Computed values

Calculations on ZrGeSn2S4Se4 [P3m1, no. 156] with rev-vdW-DF2 yield an energy of formation of -0.63 eV per atom.

Calculations on Sn2MoS6 [R-3, no. 148] with PET-OMat-S (machine-learned potential) (remark: doubtful: it includes the strain energy of another functional's geometry) yield an energy of formation of -0.39 eV per atom.

Measurements on Bi2O2Se (I4/mmm) find a formation enthalpy of -438 kJ/mol, or -0.907 eV per atom (give or take 0.035, at 298 K, from decomposition pressures). With AM05, we obtain for Bi2O2Se [I4/mmm] an energy of formation of -0.98 eV per atom.

As measured, InAs (F-43m) has a formation enthalpy of -58.6 kJ/mol (298 K). With GGA-PBEsol, we obtain for rock-salt InAs an energy of formation of -0.06 eV per atom.

With GGA-PBEsol, we obtain for MnZn2Ge2 [Imm2, no. 44] an energy of formation of 0.20 eV per atom.

Calculations on TiSn4S8Se2 [P3m1] with rev-vdW-DF2 yield an energy of formation of -0.64 eV per atom.

Calculations on SnSi4C5 [I-4m2] with GGA-PBE yield an energy of formation of 0.01 eV per atom.

With GGA-PBE, we obtain for InAl4Sb5 [R3m] an energy of formation of -0.17 eV per atom.

With PET-MAD-S 1.6 (machine-learned potential), we obtain for SrCaF4 [R-3m] an energy of formation of -4.26 eV per atom.

With PBE+D3(BJ), we obtain for VYSe2Te2 [P-6m2, no. 187] (remark: not the ground state) an energy of formation of -0.71 eV per atom.

With DFT-LDA, we obtain for PbZrSe3 [R3m] an energy of formation of -0.96 eV per atom.

Calculations on NiAl2Rh [P3m1, no. 156] with GGA-PBE yield an energy of formation of -0.27 eV per atom.